Calculated properties

cubic perovskite strontium stannate
functional: DFT-LDA
cell volume per atom: 13.0 Å³ per atom
experimental value: SrSnO3 (Pnma): volume 13.07 Å³/atom (diffraction)

WSSe [P-6m2]
functional: optB88-vdW
remark: doubtful: it includes the strain energy of another functional's geometry
ΔE vs. P3m1 order: 2.275 meV atom⁻¹

Co3LuP2 [P6/mmm]
functional: PET-OMat-S (machine-learned potential)
bulk elastic modulus: 175 GPa

V3TiO8 [P2/m]
functional: CHGNet 0.3.0 (machine-learned potential)
lowest ω_opt(Γ) (< 0 if imaginary): -79.92 cm-1

In3Al2GaO9 [P-3m1], on the lattice of La3Al2GaO9
functional: GGA-PBE
remark: doubtful
density of states within about 0.4 eV of the Fermi energy: 0.234 states/eV per atom

Ir6TiBaSi4 [P6/mmm]
functional: DFT-LDA
DOS spin polarization near EF: 28.57 %
maximum local spin moment: 0.636 μB

TiLi4CO6 [C2], biaxially strained by -2% in the (001) plane
functional: MACE-MPA-0 (machine-learned potential)
E_strain: 3.258 meV atom⁻¹
average in-plane stress (tensile positive): -2.557 GPa

FeMnB8 [P2/m], uniaxial strain ∥ [001]: -1%
functional: GGA-PBE
first-shell Fe bond distance (max.): 2.248 Å
mean strain normal to the load axis: 0.178 %

HgZnI4 [P-4m2], biaxially strained by -1.2% in the (001) plane
functional: PBE+D3(BJ)
cell volume per atom: 37.4 Å³ per atom

NbTiHfN3 [P-3m1], P-3m1 ordering, 33% unlike pairs
functional: WC
remark: doubtful: it includes the strain energy of another functional's geometry
E_f: -1.63 eV atom⁻¹

InPS4 [I-4], +1% biaxial strain in the (001) plane
functional: GGA-PBE
cell volume per atom: 26.3 Å³ per atom
experimental value: unstrained InPS4 (I-4): volume 23.87 Å³/atom (diffraction)

ScY2LaO6 [P3m1]
functional: MACE-MPA-0 (machine-learned potential)
remark: without LO-TO splitting
highest Γ-point phonon frequency: 594 cm-1

CrNb2N3 [P-6m2], pressurized to 4 GPa
functional: DFT-LDA
lattice parameter a: 2.845 Å
unit-cell edge length c: 8.164 Å
calculated density: 8.119 g cm⁻³
average nearest-neighbor distance: 2.114 Å

hexagonal iron(II) telluride [P63/mmc], uniaxial strain ∥ [0001]: -0.5%
functional: DFT-LDA
remark: doubtful
E_strain: 0.144 meV atom⁻¹
uniaxial normal stress (compression negative): -0.766 GPa

W2MoCrN4 [Cm], -1.5% biaxial strain in the (100) plane
functional: GGA-PBE
remark: doubtful
cell volume per atom: 9.5 Å³ per atom

SnHfO4 [P-4m2]
functional: GGA-PBE
calculated smallest direct gap: 1.883 eV

ScYAl2O6 [Imm2]
functional: GW (G₀W₀@PBE)
calculated band gap: 6.17 eV

K6TaNbO16 [C2], -3% biaxial strain in the (001) plane, other dimensions held
functional: GGA-PBE
average nearest-neighbor distance: 1.839 Å
shortest Ta–X distance (X in the first shell): 2.015 Å
first-shell Ta bond distance (max.): 2.068 Å

h-boron nitride [P63/mmc], -4.5% equibiaxial strain in (0001), other strain components zero
functional: r2SCAN+rVV10
electron effective mass m*: 0.55 m_0

phenacite-type germanium nitride, biaxially strained by +1% in the (0001) plane
functional: GGA-PBE
lattice parameter a: 8.211 Å
unit-cell edge length c: 3.101 Å
calculated density: 5.024 g cm⁻³
average nearest-neighbor distance: 1.861 Å
shortest N–X distance (X in the first shell): 1.861 Å
first-shell N bond distance (max.): 1.877 Å
experimental value: unstrained Ge3N4 (P63/m): a = 8.032 Å (powder diffraction); unstrained Ge3N4 (rhombohedral, R-3): density 5.25 g/cm³ (pycnometry)

Ag2InSb [P4/mmm]
functional: PET-OMat-S (machine-learned potential)
lowest ω_opt(Γ) (< 0 if imaginary): 31.72 cm-1

ReMoW2Te8 [Pm]
functional: rev-vdW-DF2
cell volume per atom: 26.8 Å³ per atom

Ru2Rh3CoAl6 [Pmmm]
functional: r2SCAN meta-GGA
E_f: -0.94 eV atom⁻¹

titanium dioxide-II, uniaxial strain ∥ [001]: +0.8%
functional: GGA-PBE
remark: without LO-TO splitting
highest Γ-point phonon frequency: 782 cm-1
experimental value: unstrained TiO2 (rutile, P42/mnm): highest zone-centre phonon 826 cm⁻¹ (Raman)